Simulation summary

| Compound | Space group | System | Functional | Remark | Heat of formation [eV atom⁻¹] | observed |
|---|---|---|---|---|---|---|
| TaPtTe4 | P2/m | - | optB88-vdW | doubtful: it includes the strain energy of another functional's geometry | -0.16 | - |
| tetragonal LaNi₂Sn₂ | P4/nmm | - | PBE | - | -0.57 | - |
| ScCd4 | I4/m | - | PET-MAD-S 1.6 (machine-learned potential) | - | -0.15 | - |
| chromite (FeCr₂O₄) | - | - | rSCAN | doubtful: it includes the strain energy of another functional's geometry | -2.14 | formation enthalpy -1458.6 kJ/mol, or -2.1596 eV/atom (chromite, 298 K) |
| C15 HfV₂ | Fd3̄m | - | PET-OMAD-S (machine-learned potential) | - | 0.03 | - |
| cubic La₃InSi | Pm3̄m | - | PBE | - | -0.26 | - |
| orthorhombic Ta₂Ru₃Al₃ | Pmmm | - | PBE | - | -0.44 | - |
| trigonal Ta₂CrMoP₄ | P3m1 | - | rSCAN | doubtful: it includes the strain energy of another functional's geometry | -0.75 | - |
| orthorhombic AlB₅P₆ | Amm2 | - | PBE+D3(BJ) | - | 0.15 | - |
| tetragonal Sr₂BiNbO₆ | P4/mmm | - | PBEsol | - | -2.30 | - |
| hexagonal CuZn₂O₃ | P6₃mc | - | PBE | - | -1.07 | - |
| monoclinic K₂VOF₅ | C2/c | - | PBE+U | - | -2.98 | - |
| rhombohedral Al₄PbSi | R3m | - | r2SCAN+rVV10 | doubtful: it includes the strain energy of another functional's geometry | 0.33 | - |
| rhombohedral Al₂CS | R3m | - | PBEsol | - | -0.45 | - |
| YTaO4 | P-4m2 | - | r²SCAN | - | -3.33 | YTaO4 (M' monoclinic, P2/c): formation enthalpy -2067 kJ/mol (powder, 298 K, oxide melt solution calorimetry with literature oxide enthalpies) |
| ZnSiS₃ | - | freestanding sheet | LDA | - | -0.55 | - |
| trigonal Nb₂S₃Se | P3m1 | - | LDA | doubtful: it includes the strain energy of another functional's geometry | -1.16 | - |
| PbSi3C4 | Amm2 | Imm2 order | PET-OMAD-S (machine-learned potential) | - | 0.35 | - |
| orthorhombic GeSiCSn | Pmm2 | - | MS2 | doubtful: it includes the strain energy of another functional's geometry | 0.44 | - |
| Si5C3Ge2 | Imm2 | - | LDA | - | 0.13 | - |
| rhombohedral AuAlPCl | R3m | - | vdW-DF-cx | - | -0.32 | - |
| rhombohedral TiCu | R3̄m | - | PET-MAD-S 1.6 (machine-learned potential) | - | 0.12 | TiCu (P4/nmm): formation enthalpy -19.2 kJ/mol (powder, high-temperature calorimetry) |
| rhombohedral Hg₄Sb | R3̄m | - | PBEsol | - | 0.07 | - |
| trigonal CoCu₂ | P3̄m1 | - | r²SCAN | doubtful: it includes the strain energy of another functional's geometry | 0.09 | - |